DFT results

When LiV4O5 (I4/m) is calculated with r2SCAN+U, the magnetic moment is 0.00 Bohr magnetons per atom.
When Lu7Ni2Te2 (Imm2) is calculated with r²SCAN, the shear modulus is 37 GPa and the modulus of elasticity is 93 GPa.
When orthorhombic Co1 K2 Se2 (Ibam) is calculated with r²SCAN, the atomic volume is 28.9 Å3/atom.
We ran r²SCAN on tetragonal At1 Br1 Fr1 (I4/mmm) and found that its atomic volume is 54.3 Å3/atom.
When rhombohedral Ag7 O6 (R-3m) is calculated with r²SCAN, the density is 6.08 g cm⁻³, the E_coh is 2.95 eV/atom and the DOS(EF) is 0.23 per eV per atom.
We ran r2SCAN+U+rVV10 on rhombohedral Ag1 Cl6 Fe1 Rb2 (R3m) (remark: the magnetic order is undecided) and found that its largest local moment is 4.02 Bohr magnetons, its net magnetization is 0.05 T and its modulus of the electron spin polarization P(EF) is 100 %.
When CuMnF6 (Imma) is calculated with a study of an altermagnet's splitting in HSE06 (with r2SCAN's k-mesh correction) (remark: from a coarse k-mesh), the mean altermagnetic spin-splitting energy calculated with the HSE06 hybrid functional is 0.057 eV.
When Pt3S2Cl2 (Immm) is calculated with r2SCAN+D4, the density is 8.39 g cm⁻³ and the ΔE vs. competing phases is 5 meV atom⁻¹.
When trigonal F6 Fe1 Na1 Pd1 (P312) is calculated with r²SCAN, the formation enthalpy is -2.29 eV/atom.
When tetragonal O1 Rb2 (P42/mnm) is calculated with r2SCAN+rVV10, the density is 3.51 g cm⁻³, the ΔE vs. competing phases is 82 meV atom⁻¹ and the E_coh is 2.54 eV/atom. Measurements on O1 Rb2 (Fm-3m) find a cohesive energy of 179.8 kcal/mol (experimental atomization energy per formula unit). Measurements on O1 Rb2 (cubic, Fm-3m) find a density of 4 g/cm³ (298 K).
When CrWF6 (Fm-3m) is calculated with r2SCAN+U, the density is 4.66 g cm⁻³.
We ran r²SCAN on BaMgNH (P4/nmm) and found that its magnetic moment is 0.00 Bohr magnetons per atom.
We ran r2SCAN+U on monoclinic Fe1 K1 O2 (C2/c) and found that its atomic volume is 17.7 Å3/atom. In experiments on Fe1 K1 O2 (Pbca), the volume is 15.55 Å³/atom (diffraction).
We ran r²SCAN on LuCoB4 (Cmmm) and found that its shear modulus is 187.5 GPa and its modulus of elasticity is 441 GPa.
When orthorhombic Ba1 Mg1 Se4 Si1 (Ama2) is calculated with r2SCAN+rVV10, the magnetic moment is 0.00 Bohr magnetons per atom.
We ran r²SCAN on orthorhombic Ti3Sn and found that its atomic volume is 17.8 Å3/atom.
We ran HSE on orthorhombic Ag2 O4 W1 (Fmm2) and found that its formation enthalpy is -1.18 eV/atom. Experimentally, Ag2 O4 W1 (phase not stated) has a formation enthalpy of -221.2 kcal/mol (298 K).
When cubic SnTe is calculated with r²SCAN, the atomic volume is 32.3 Å3/atom. As measured, it has a volume of 31.11 Å³/atom (diffraction).
When K2MnPdF6 (P4/m) (transition: Néel) is calculated with PBE force theorem, mean field, the Néel temperature in the mean-field approximation (force theorem) is 734 K.
When hexagonal Cs2 Pb5 Rh3 Tl2 (P-62m) is calculated with r²SCAN, the formation enthalpy is -0.18 eV/atom.
When trigonal Cs2 H6 In1 Na1 (P-3m1) is calculated with r²SCAN, the calculated band gap Eg is 1.95 eV.
We ran HSE on LaBiTe (Pnma) and found that its calculated band gap Eg is 0.48 eV.
When orthorhombic Cu1 Li1 O6 Ru2 (Immm) is calculated with r²SCAN, the density is 6.14 g cm⁻³, the ΔE vs. competing phases is 31 meV atom⁻¹, the E_coh is 4.73 eV/atom and the DOS(EF) is 0.20 per eV per atom.
When triclinic F5 N3 S4 (P1) is calculated with r2SCAN+rVV10, the density is 2.32 g cm⁻³, the ΔE vs. competing phases is 397 meV atom⁻¹ and the E_coh is 3.16 eV/atom.
When tetragonal Ag3 O4 P1 (P-4b2) is calculated with r²SCAN, the atomic volume is 13.7 Å3/atom. Measurements on Ag3 O4 P1 (P-43n) find a volume of 13.68 Å³/atom (diffraction).
When orthorhombic Cu1 Fe1 Mn1 O4 (Imma) is calculated with r²SCAN, the largest local moment is 3.55 Bohr magnetons, the net magnetization is 0.00 T and the lowest energy among non-FM spin configurations, referenced to FM is -113 meV per magnetic atom.
We ran r2SCAN+rVV10 on tetragonal I1 Na1 Te2 Tl4 (I4/mcm) and found that its atomic volume is 32.6 Å3/atom.
When orthorhombic H2 Mg1 Mn1 O4 (Fdd2) is calculated with GGA-PBE, the magnetic moment is 0.00 Bohr magnetons per atom.
When LaPdAuInSn (P4/nmm) is calculated with GGA-PBE, the formation enthalpy is -0.71 eV/atom.
When tetragonal C2 O6 Th1 (P42/nmc) is calculated with r2SCAN+rVV10, the density is 4.64 g cm⁻³ and the E_coh is 6.56 eV/atom.
When orthorhombic Ba2 Cd1 Ir2 (Immm) is calculated with r²SCAN, the magnetic moment is 0.00 Bohr magnetons per atom.
When hexagonal Cu4 Si2 Zr3 (P-62m) is calculated with GGA-PBE, the calculated band gap Eg is 0.00 eV.